We ran SCAN+rVV10 on SrCaTiPtO6 [I-4, no. 82] (remark: doubtful) and found that its electron band mass is 0.43 m₀. When BaNiSn2Ge [I4mm, no. 107] is calculated with r²SCAN, the density of states within about 0.2 eV of the Fermi energy is 0.337 states/eV per atom, the direction-averaged Drude plasma frequency is 3.980 eV, the Drude ħω_p (ab-plane component) is 4.165 eV, the ħω_p,c is 3.579 eV, the product of resistivity and electron mean free path, averaged over directions is 20.54 10⁻¹⁶ Ω m² and the ρλ perpendicular to the c-axis is 19.22 10⁻¹⁶ Ω m². When YHf2Ir2 [Fmmm, no. 69] is calculated with HSE, the calculated bandgap energy is 0.00 eV. When PdNiIn2 [P4/mmm, no. 123] is calculated with HSE, the density of states within about 0.2 eV of the Fermi energy is 0.295 states/eV per atom and the average band velocity magnitude at EF is 10.11 10⁵ m/s. We ran HSE on Ag2ZnSiO4 [Pc, no. 7] (uniaxial strain ∥ [001]: +0.5%) and found that its calculated direct gap Eg,dir is 2.306 eV, its energy relative to the unstrained structure is 0.081 meV atom⁻¹ and its stress along the uniaxial loading direction (positive for tension) is 0.374 GPa. We ran r²SCAN on ordered SrSe0.25Te0.75 [Cmmm, no. 65] and found that its ΔEf is -2.11 eV atom⁻¹. We ran GGA-PBEsol on Au4Ag3 [I4/mmm, no. 139] and found that its lowest q = 0 optical phonon frequency ν_opt (minus sign if imaginary) is 37.91 cm^-1. We ran r²SCAN on Nb2S5 [C2/c] and found that its calculated direct gap Eg,dir is 0.660 eV. When ZrCoNiSi2 [I-4m2, no. 119] (+2% axial strain along [001] at fixed cross-section) is calculated with OFR2, the density of states within about 0.2 eV of the Fermi energy is 0.530 states/eV per atom, the spin polarization ratio near the Fermi energy is 13.06 %, the maximum site-projected spin moment is 0.631 μ_B, the energy relative to the unstrained structure is 4.385 meV atom⁻¹ and the stress along the uniaxial loading direction (positive for tension) is 5.938 GPa. We ran rVV10 on LiYCl4 [C2/m, no. 12] (+2% axial strain along [010] at fixed cross-section) and found that its calculated direct gap Eg,dir is 3.723 eV. We ran GGA-PBEsol on defect zinc-blende Si3P4 and found that its polycrystalline shear modulus in the Voigt-Reuss-Hill approximation is 56.59 GPa, its Hill-averaged Young's modulus is 135.6 GPa, its stiffness matrix element C11 is 129.9 GPa, its stiffness matrix element C12 is 47.32 GPa, its stiffness matrix element C44 is 69.88 GPa and its Poisson's ratio (Voigt–Reuss–Hill average) is 0.198. We ran r²SCAN on Be3HgS3Se [P3m1] and found that its calculated direct gap Eg,dir is 1.502 eV. We ran MS2 on Zr2As [I4/mmm, no. 139] (remark: doubtful: it includes the strain energy of another functional's geometry) and found that its ΔEf is -0.99 eV atom⁻¹. When ordered YTe0.5Se0.5 [P4mm, no. 99] is calculated with LDA, the ΔEf is -1.61 eV atom⁻¹. When BaIrGa2 [R-3m, no. 166] is calculated with GGA-PBEsol, the stiffness matrix element C13 is 36.14 GPa, the stiffness matrix element C33 is 96.81 GPa, the stiffness matrix element C44 is 24.52 GPa, the direction-averaged Drude plasma frequency is 5.116 eV, the Drude ħω_p (ab-plane component) is 5.965 eV and the ħω_p,c is 2.715 eV. We ran BLYP on Co6SiGe [Fm-3m] (remark: doubtful: it includes the strain energy of another functional's geometry) and found that its excess enthalpy over a mechanical mixture of Pm-3m Co3Ge and Pm-3m Co3Si is 8.398 meV atom⁻¹. When Hf2Mo [I4/mmm, no. 139] is calculated with r²SCAN+SOC, the ΔEf is 0.00 eV atom⁻¹. When Ba3As3P3N8O6 [P1, no. 1] is calculated with LDA (remark: doubtful: it includes the strain energy of another functional's geometry), the ΔEf is -1.52 eV atom⁻¹. We ran PBEsol+DMFT on Ti2CrN [P-3m1, no. 164] and found that its calculated bandgap energy is 0.00 eV. When SnPtS2Se2 [C2/m, no. 12] is calculated with GW (G₀W₀@HSE06), the calculated bandgap energy is 1.41 eV. We ran GGA-PBEsol on Cu2GeSeTe2 [Cmc2_1, no. 36] (remark: without LO-TO splitting) and found that its highest Γ-point phonon frequency is 225 cm^-1. We ran SevenNet-l3i5 (machine-learned potential) on LuAlSi2 [P-3m1] and found that its B0 is 85 GPa. When PbGeSiN4 [Imma] is calculated with r²SCAN, the mean atomic volume is 11.0 Å^3/atom. When Cs2Na2HfTe4 [C222] is calculated with LDA, the ΔEf is -0.95 eV atom⁻¹. When ordered Al0.8Ga0.2As [Imm2, no. 44] is calculated with GGA-PBEsol, the lowest q = 0 optical phonon frequency ν_opt (minus sign if imaginary) is 66.72 cm^-1, the average ε∞ is 10.20 and the static refractive index n(0) averaged over directions is 3.193. We ran r²SCAN on Fr3LaF6 [I4/m] and found that its calculated bandgap energy is 5.88 eV. We ran HSE on ordered Mg0.5Zn0.25Cd0.25O [I-4, no. 82] and found that its density is 4.695 g cm⁻³, its mean distance to the closest neighbouring atom is 1.999 angstrom, its cell length a is 4.695 angstrom, its c-axis length is 9.319 angstrom, its average distance from Cd to its 4 nearest neighbors is 2.179 angstrom and its average distance from Zn to its 4 nearest neighbors is 2.000 angstrom. We ran MGGAC on GaAl5N5P [P3m1] (+3% biaxial strain in the (0001) plane) and found that its density of states within about 0.4 eV of the Fermi energy is 0.018 states/eV per atom. We ran HSE06+D3 on elemental nitrogen (N) [P-1, no. 2] (2 GPa) (remark: doubtful: the differences between the cells may be largely numerical noise or rounding; without LO-TO splitting) and found that its highest Γ-point phonon frequency is 2561 cm^-1. When N2 (Pa-3) at ambient pressure is measured, the highest zone-centre phonon is 2328 cm⁻¹ (Raman). We ran HISS on ScSbCo2O6 [R3, no. 146] (remark: not the ground state) and found that its mean atomic volume is 10.9 Å^3/atom. We ran r²SCAN on Cd2HgSeTe2 [Cm, no. 8] and found that its electron band mass is 0.05 m₀. When VO2At [Cmcm] is calculated with r²SCAN+D3(BJ), the ΔEf is -2.00 eV atom⁻¹.